First-principles data

CoGeO3 (space group C2/c) / r2SCAN0 / calculated largest energy gap near the Fermi level: 3.927 eV / calculated energy gap between occupied and unoccupied states: 3.927 eV / highest spin magnetic moment among all atomic sites: 2.732 Bohr magnetons [measured: ordered moment 4.39 μB (single crystal, for Co, 3 K, single-crystal neutron diffraction)]
hexagonal LaPt2Ag3 (space group P6/mmm), La-site Y (Y_La), 1 in 6 / HSE06 / density of states within about 0.4 eV of the Fermi energy: 0.293 states/eV per atom
Ge2Sb4STe7 (space group Pm) / r2SCAN+rVV10 / heat of formation: -0.10 eV per atom
HfZr3S6Se2 (space group Cm) / MACE-MPA-0+D3(BJ) (machine-learned potential) / shear modulus (VRH average): 24.74 GPa / VRH Young's modulus: 61.50 GPa / Poisson's ratio (Hill): 0.243